| formula | symmetry | system | experiment | functional | remark | volume [Å³ per atom] |
|---|---|---|---|---|---|---|
| Se2S | C2 | -2% biaxial strain in the (001) plane | - | PET-OMAD-S+D3(BJ) (machine-learned potential) | doubtful: it relaxed to a cell whose proportions differ from the given one's by over 8% | 20.8 |
| In<sub>2</sub>PSb | P3m1 | +1% (0001) biaxial strain | - | MACE-MPA-0 (machine-learned potential) | - | 31.6 |
| Cd<sub>2</sub>SnSe<sub>3</sub> | I4/mmm | - | - | PET-OMAD-S (machine-learned potential) | - | 23.6 |
| Na3TaNb2O9 | Cm | - | - | DFT (PBEsol) | - | 12.3 |
| PbSi<sub>2</sub>C<sub>3</sub> | Imm2 | +2.4% [010] uniaxial strain | - | DFT (PBEsol) | - | 13.0 |
| RuW | P4/mmm | - | - | r²SCAN+rVV10 | - | 14.7 |
| CrHg<sub>2</sub>O<sub>4</sub> | C2/c | - | - | r²SCAN+rVV10 | - | 16.1 |
| Ge<sub>8</sub>S<sub>3</sub>Se<sub>5</sub> | C2/m | under 1 GPa | - | PET-OMat-S (machine-learned potential) | - | 21.4 |
| SnSi5C6 | P3m1 | - | - | DFT (PBEsol) | - | 11.2 |
| BP (boron phosphide) | Fmm2 | - | BP (F-43m): volume = 11.77 Å³/atom (diffraction) | DFT-LDA | - | 16.0 |
| Al<sub>2</sub>BiLaO<sub>6</sub> | P4/nbm | - | - | DFT (PBEsol) | - | 10.7 |
| YAuAl | F-43m | - | - | MACE-MPA-0 (machine-learned potential) | - | 24.5 |